DFT results

In the lab, BiSI (Pnma) shows a volume of 29.62 Å³/atom (diffraction). Calculations on monoclinic BiSI (P2_1/m) with SCAN+rVV10 yield a cell volume per atom of 34.9 Å3/atom.

Calculations on CaScCu2Sn2 (P-3m1) with HSE06 yield a cell volume per atom of 21.5 Å3/atom.

Calculations on cubic Ti3Rh (Pm-3n) with OFR2 yield a cell volume per atom of 15.4 Å3/atom.

With r2SCAN, we obtain for trigonal HgAlTeI (P3m1) a cell volume per atom of 37.5 Å3/atom.